- IrCu (#123): LDA density of states within about 0.2 eV of the Fermi energy 1.458 states/eV per atom, average electron speed at the Fermi level 3.593 10⁵ m/s, arithmetic mean of the Voigt and Reuss shear moduli 79.82 GPa, Hill Young's modulus EH 218.2 GPa, C11 419.4 GPa, C12 208.9 GPa
- NaCl-type CaS: PBEsol κl,avg (300 K) 27.52 W/(m·K), isotropic average of the lattice thermal conductivity tensor at 300 K in the absence of isotopic disorder 29.58 W/(m·K)
- InAlP2 (#156), -4.5% isotropic strain within the (0001) plane: PBEsol strain perpendicular to the (0001) plane 2.576 %
- CsCl-type ScCu: r2SCAN (remark: without LO-TO splitting) highest Γ-point phonon frequency 193 cm^-1
- OsAl2 (I4/mmm), +1% biaxial strain in the (110) plane: HSE06@PBE calculated lowest direct bandgap 1.990 eV
- SiO2 (#9): PET-OMAD-S (machine-learned potential) cell volume per atom 15.4 Å³/atom [lab value: volume = 14.65 Å³/atom (diffraction)]
- cubic BAs (#216), (001) in-plane biaxial strain of +3%, no out-of-plane cell relaxation: PBE+D3(BJ) directionally averaged hole effective mass (harmonic mean) 0.220 m_e, strain energy per atom 24.29 meV per atom, mean in-plane stress (negative in compression) 8.923 GPa
- WMoIrPt (#25), at the lattice parameters of WMoIrCu: r2SCAN calculated energy gap 0.00 eV
- MgGeAs2 (#156): r2SCAN (remark: doubtful: the result may have an error that comes from the set-up or the analysis) average distance from the As site to its first coordination shell 2.568 angstrom
- B11 ZrAg (#129), under uniaxial strain of +1.2% in the [110] direction: LDA density of states within about 0.2 eV of the Fermi energy 0.553 states/eV per atom, average electron speed at the Fermi level 4.861 10⁵ m/s, strain energy per atom 1.339 meV per atom, stress along the uniaxial loading direction (positive for tension) 1.864 GPa
- wurtzite ZnSe: LAK cell volume per atom 23.8 Å³/atom [lab value: volume = 22.39 Å³/atom (diffraction)]
- hexagonal diamond Sn (P63/mmc): PBEsol (remark: doubtful) density of states within about 0.2 eV of the Fermi energy 0.055 states/eV per atom
- AlB2-type TiB2 (#191), -1.5% isotropic strain within the (0001) plane: PET-MAD-S 1.6 (machine-learned potential) strain energy per atom 7.170 meV per atom, mean in-plane stress (negative in compression) -9.236 GPa
- ZnO (F-43m): WC calculated lowest direct bandgap 0.781 eV [lab value: band gap = 3.27 eV (zinc blende)]
- RuCoSi (#216): PBEsol (remark: without LO-TO splitting) highest Γ-point phonon frequency 312 cm^-1
- SrCa3Zn2N4 (Amm2): PBEsol effective mass of electrons 1.28 m_e
- KCu2Se2 (I4/mmm): PET-OMAD-S (machine-learned potential) bulk modulus B0 38 GPa
- YB2 (#191), at the lattice parameters of LuB2: r2SCAN intrinsic resistivity at 300 K 12.1 μΩ cm [lab value: unstrained YB2 (P6/mmm): resistivity = 39 μΩ cm (300 K)]
- zinc-blende BP (F-43m), -4.5% biaxial strain in the (111) plane: GFN1-xTB (tight binding) effective mass of electrons 0.51 m_e [lab value: unstrained BP (zincblende, F-43m): electron mass = 0.67 m_e (300 K)]
- HfPtSi (#216), +1.2% isotropic strain within the (001) plane: PBEsol D_calc 11.98 g cm⁻³, average nearest-neighbour interatomic distance 2.625 angstrom, shortest bond length from Hf to its first coordination sphere 2.625 angstrom, maximum first-shell bond length around hafnium 2.625 angstrom, strain perpendicular to the (001) plane -1.322 %
- Ga4SbN3 (P-43m): PBEsol D_calc 6.139 g cm⁻³, average nearest-neighbour interatomic distance 2.102 angstrom, cell length a 4.929 angstrom, mean Sb–neighbor distance (4 nearest neighbors) 2.424 angstrom, mean N–neighbor distance (4 nearest neighbors) 2.056 angstrom
- cubic TiH2, external pressure of 4.5 GPa: r2SCAN cell volume per atom 6.9 Å³/atom [lab value: TiH2 (Fm-3m) at ambient pressure: volume = 7.25 Å³/atom (diffraction)]
- rock-salt TiN (#225): PBEsol density of states within about 0.4 eV of the Fermi energy 0.407 states/eV per atom, arithmetic mean of the Voigt and Reuss shear moduli 204.8 GPa, Hill Young's modulus EH 500.6 GPa, C11 660.6 GPa, C12 119.6 GPa, C44 169.8 GPa [lab value: shear modulus = 173 GPa (Brillouin scattering), Young's modulus = 340 GPa, C11 = 625 GPa (cubic), C12 = 165 GPa (cubic), C44 = 163 GPa (cubic)]
- rock-salt LiBr (#225): PBE calculated energy gap 4.93 eV [lab value: band gap = 7.6 eV (rock salt, mostly low-temperature values)]